First-principles data

Task: estimate the PET-MAD-S 1.6 (machine-learned potential) result for BaMgAg₂Au (space group #44).
Answer: formation energy -0.37 eV per atom

As measured, NaLiTe (Pnma) has a = 7.74 Å (Guinier X-ray powder diffraction, on the paper's own axes).
Q: What does DFT (r2SCAN) give for NaLiTe (space group Pnma)?
A: The lattice constant a is 7.690 Å, the lattice constant b is 4.583 Å, the lattice constant c is 8.345 Å, the density is 3.558 g/cm³ and the mean distance to the nearest neighbour is 2.923 Å.

Task: estimate the vdW-DF2 result for LiZn₂InSe₄ (space group #121).
Answer: volume 26.9 Å³ per atom

Task: estimate the r2SCAN+D3(BJ)-ATM result for Zr4CN (space group Cmmm).
Answer: density of states within about 0.2 eV of the Fermi level 0.571 states/eV per atom

Q: What does PET-OMAD-S (machine-learned potential) give for GaAl₅N₆ (space group #157)?
A: The elastic constant C44 is 100.5 GPa, the Poisson's ratio (Hill average) is 0.255, the Vickers hardness (empirical estimate) is 17.01 GPa, the longitudinal speed of sound in a polycrystal is 9.539 km/s, the transverse speed of sound in a polycrystal is 5.473 km/s and the elastic Debye temperature is 823.4 K.

Task: estimate the RPA@r2SCAN result for MgK₂ZnH₅F (space group #107).
Answer: formation energy -0.72 eV per atom

Q: What does DFT (PBEsol) give for Ti₄NbWAl₆ (space group #12)?
A: The bulk modulus is 138 GPa.

Experimentally, HfO2 (phase not stated) has a formation enthalpy of -1094 kJ/mol.
Task: estimate the MS0 result for hafnium(IV) oxide (space group #12).
Answer: formation energy -3.67 eV per atom

Task: estimate the MACE-MPA-0+D3(BJ) (machine-learned potential) result for elemental nitrogen (space group #20) (at 1 GPa).
Answer: lowest optical phonon at the zone centre (negative if imaginary) 71.81 cm⁻¹

Task: estimate the evGW0@r2SCAN result for Swarts reagent (space group #40) (at 1 GPa).
Answer: computed smallest direct gap 7.824 eV

Q: What does DFT (r2SCAN) give for Ba5SSe4 (space group Immm)?
A: The lowest optical phonon at the zone centre (negative if imaginary) is 51.44 cm⁻¹, the mean electronic relative permittivity is 4.682 and the long-wavelength refractive index (mean over directions) is 2.164.

Q: What does DFT (r2SCAN) give for IrNi (space group Pm-3m)?
A: The density is 16.91 g/cm³, the mean distance to the nearest neighbour is 2.520 Å, the lattice constant a is 2.910 Å and the mean distance from the Ni site to its 8 nearest neighbours is 2.520 Å.

Q: What does DFT (PBEsol) give for Mn₂FeSn (space group #216) (remark: doubtful)?
A: The bulk modulus is 155 GPa.

Q: What does revPBE0+SOC give for Li₂TaNbO₆ (space group #38) (ε_biax = -0.5% in the (001) plane)?
A: The computed band gap is 5.85 eV.

Task: estimate the DFT (r2SCAN) result for MgYSn₂ (space group #123) (under +2.25% shear between [001] and [110]).
Answer: mean distance to the nearest neighbour 3.201 Å, shortest distance from Sn to its first shell of neighbours 3.201 Å and longest distance from Sn to its first shell of neighbours 3.362 Å

Task: estimate the PET-OMAD-S+D3(BJ) (machine-learned potential) result for KCdSb (space group #194).
Answer: formation energy -0.34 eV per atom

Q: What does GW (G₀W₀@HSE06) give for YTlGeI6 (space group P312)?
A: The computed smallest direct gap is 4.322 eV.

Q: What does rVV10 give for dialuminum trisulfide (space group #12) (ε_biax = -1% in the (001) plane)?
A: The volume is 22.4 Å³ per atom.

Task: estimate the DFT (PBEsol) result for CsKAuP (space group #11) (at 1 GPa).
Answer: lowest optical phonon at the zone centre (negative if imaginary) 39.30 cm⁻¹

Q: What does DFT (LDA) give for Sr₂RuAlO₆ (space group #225) (remark: not the ground state)?
A: The net magnetic moment is 0.16 μB per atom.

When V2O3 (R-3c) is measured, the ordered moment is 1.2 μB (for V).
Task: estimate the DFT (PBEsol) result for corundum-type divanadium trioxide (space group #167).
Answer: density of states within about 0.4 eV of the Fermi level 0.514 states/eV per atom, spin polarisation near the Fermi level 22.48 % and largest spin moment on one atom 0.868 μB

In the lab, SiC (27-layer polytype, R3m) shows a volume of 10.34 Å³/atom (diffraction).
Task: estimate the GFN1-xTB (tight binding) result for 4H-SiC (space group P63mc) (started as P63mc).
Answer: volume 11.3 Å³ per atom

Task: estimate the DFT (LDA) result for CuAg₂C₃N₃SeS₂ (space group #8).
Answer: mean electron effective mass 0.50 electron masses

Measurements on MgSe (zinc blende, F-43m) find a band gap of 4.05 eV (300 K).
Task: estimate the hybrid DFT (HSE06) result for rock-salt MgSe (space group Fm-3m).
Answer: computed smallest direct gap 3.569 eV